{"compound": "monoclinic Zn₆S₅Se", "space_group": "C2/m, no. 12", "method": "PET-OMAD-S (machine-learned potential)", "V/N [Å³/atom]": 16.2}
{"compound": "tetragonal CoAl₄", "space_group": "I4/m, no. 87", "method": "vdW-DF2", "electronic DOS in a window of about ±0.2 eV centered on the Fermi energy [states/eV per atom]": 0.451}
{"compound": "tetragonal AuCoP", "space_group": "P4/nmm, no. 129", "method": "PET-OMat-S (machine-learned potential)", "E_f [eV per atom]": -0.17}
{"compound": "cubic HfZrMn₄", "space_group": "F-43m, no. 216", "method": "r2SCAN-L", "net magnetic moment μ [μ_B/atom]": 0.59}
{"compound": "CaFePtSi2", "space_group": "I-4m2", "method": "MACE-MPA-0 (machine-learned potential)", "V/N [Å³/atom]": 16.5}
{"compound": "hexagonal AuB₃", "space_group": "P-6m2, no. 187", "method": "DFT (PBEsol)", "theoretical electronic band gap [eV]": 0.00}
{"compound": "orthorhombic Pt₃CdO₆", "space_group": "Cmmm, no. 65", "method": "hybrid DFT (HSE06)", "theoretical electronic band gap [eV]": 1.19}
{"compound": "B2 CoFe", "space_group": "Pm-3m, no. 221", "system": "-3% biaxial strain parallel to (111)", "method": "hybrid DFT (HSE06)", "theoretical electronic band gap [eV]": 0.00, "measured": "unstrained CoFe (phase not stated): band gap = 0 eV (metallic, no gap)"}
{"compound": "MgGeN2", "space_group": "I-42d", "system": "at 6 GPa", "method": "DFT (PBEsol)", "remark": "without LO-TO splitting", "highest Γ-point phonon frequency [1/cm]": 767}
{"compound": "rhombohedral BSiPN₄", "space_group": "R3, no. 146", "system": "+1.5% biaxial strain parallel to (10-10)", "method": "DFT (PBEsol)", "minimum optical phonon frequency ω_min at the Γ point (imaginary modes negative) [1/cm]": 211.7, "direction-averaged optical dielectric constant": 3.829, "orientationally averaged refractive index in the long-wavelength limit": 1.957}
{"compound": "monoclinic NaIn₂GaI₄", "space_group": "P2/m, no. 10", "system": "[001] axis strained uniaxially by +1.5%", "method": "hybrid DFT (HSE06)", "theoretical min. direct gap [eV]": 1.909}
{"compound": "monoclinic MgLa₂TiO₆", "space_group": "C2/m, no. 12", "method": "DFT (r2SCAN)", "remark": "without LO-TO splitting", "highest Γ-point phonon frequency [1/cm]": 727, "measured": "MgLa2TiO6 (P21/c): highest zone-centre phonon = 722.2 cm⁻¹ (powder, Raman)"}
{"compound": "tetragonal MgCdS₂", "space_group": "P-4m2, no. 115", "system": "-1.2% biaxial strain parallel to (001)", "method": "PBEsol+D3(BJ)", "strain energy [meV atom⁻¹]": 0.933, "direction-averaged in-plane stress σip (positive for tension) [GPa]": -0.573}
{"compound": "Pb5C3Ge2", "space_group": "I-4m2", "method": "PET-OMat-S (machine-learned potential)", "C44 [GPa]": 29.57, "Poisson's ratio (Voigt–Reuss–Hill average)": 0.366, "longitudinal acoustic velocity (polycrystalline average) [km s⁻¹]": 3.053, "transverse wave speed cT in a polycrystalline solid [km s⁻¹]": 1.405, "elastic-constant Debye temperature TD [K]": 162.5}
{"compound": "cubic HgZn₃S₄", "space_group": "P-43m, no. 215", "method": "DFT (PBEsol)", "remark": "doubtful", "direction-averaged lattice contribution to the thermal conductivity at 300 K with every element isotopically pure [W m⁻¹ K⁻¹]": 5.581}
{"compound": "monoclinic Au₄H₄SeS₃", "space_group": "Cm, no. 8", "method": "r2SCAN+D3(BJ)", "incompressibility [GPa]": 21}